- Ba2SO in Pmma: DFT (PBEsol) volume 25.4 Å³ per atom
- RuPd5 in C2/m, -1.6% uniaxial strain along [100]: r2SCAN meta-GGA volume 14.6 Å³ per atom
- lanthanum ruthenium silicide (La3RuSi) in Pm-3m: SCAN volume 30.6 Å³ per atom
- Mg2PN3 in Cmc2_1: PET-MAD-S 1.6 (machine-learned potential) volume 10.8 Å³ per atom [experiment: volume 10.87 Å³/atom (diffraction)]
- ThBi in Imma: DFT (PBEsol) volume 29.4 Å³ per atom
- MgSnO2 in I4mm: vdW-DF3-opt2 volume 17.2 Å³ per atom
- Rb2CdPb intermetallic in Cmcm: DFT (PBEsol) volume 41.5 Å³ per atom
- Na2BaSrB2O6 in Cm, (100) plane strained biaxially by +2%: r2SCAN meta-GGA volume 13.2 Å³ per atom